| Compound | Space group | Case | Functional | Remark | Result | lab value |
|---|---|---|---|---|---|---|
| iron selenide | - | 2D sheet | GGA-PBE | doubtful | a-axis lattice constant 3.682 Å; average nearest-neighbor distance 2.311 Å; thickness t measured between outermost atomic centres 2.795 Å; shortest center-to-vertex distance in the Se coordination polyhedron 2.311 Å; longest center-to-vertex distance in the Se coordination polyhedron 2.311 Å | - |
| Co<sub>2</sub>Ni<sub>2</sub>SnSi<sub>7</sub> | Fmm2 | - | GGA-PBE | - | D<sub>calc</sub> 5.448 g/cm³; average nearest-neighbor distance 2.327 Å; a-axis lattice constant 7.795 Å; unit-cell edge length b 7.802 Å; unit-cell edge length c 11.04 Å; mean distance between the tin site and the 10 closest atoms 2.658 Å | - |
| CdInAlO<sub>4</sub> | R3m | on the lattice of MgInAlO4 | PBE0 | - | calculated bandgap 3.75 eV | - |
| SnSi<sub>9</sub> | I-4m2 | - | GFN1-xTB (tight binding) | - | V/N 22.8 Å³ per atom | - |
| TaNbTiN<sub>3</sub> | Amm2 | - | SCAN | - | calculated bandgap 0.00 eV | - |
| chromium nitride | P6<sub>3</sub>/mmc | - | GGA-PBEsol | - | D<sub>calc</sub> 6.960 g/cm³; average nearest-neighbor distance 2.001 Å; a-axis lattice constant 2.669 Å; unit-cell edge length c 5.104 Å; mean distance between the chromium site and the 6 closest atoms 2.001 Å | CrN (B1, Fm-3m): density = 6.1 g/cm³ (X-ray density) |
| MnFeNi2 | P4/mmm | - | GGA-PBEsol | not the ground state | formation energy per atom 0.02 eV/atom | - |
| Gd2Ru3Rh2B4 | Pbam | - | PBE+U | - | a-axis lattice constant 9.135 Å; unit-cell edge length b 10.07 Å; unit-cell edge length c 3.098 Å | - |
| In2Ag3Ge2 | C2/m | - | LDA | doubtful: it relaxed to a cell whose proportions differ from the given one's by over 8% | minimum optical phonon frequency ω<sub>min</sub> at the Γ point (imaginary modes negative) 32.80 1/cm | - |
| Sc<sub>3</sub>InN<sub>4</sub> | C2/c | - | GGA-PBE | doubtful: it includes the strain energy of another functional's geometry | formation energy per atom -1.55 eV/atom | - |
| LiPbBi | F-43m | - | LDA | - | D<sub>calc</sub> 7.469 g/cm³; average nearest-neighbor distance 3.126 Å; a-axis lattice constant 7.219 Å; mean distance between the lead site and the 4 closest atoms 3.126 Å | - |
| anhydrite II (calcium sulfate) | - | -2.4% biaxial strain in the (001) plane | GGA-PBEsol | - | V/N 12.1 Å³ per atom | unstrained CaSO4 (Cmcm): volume = 12.71 Å³/atom (diffraction) |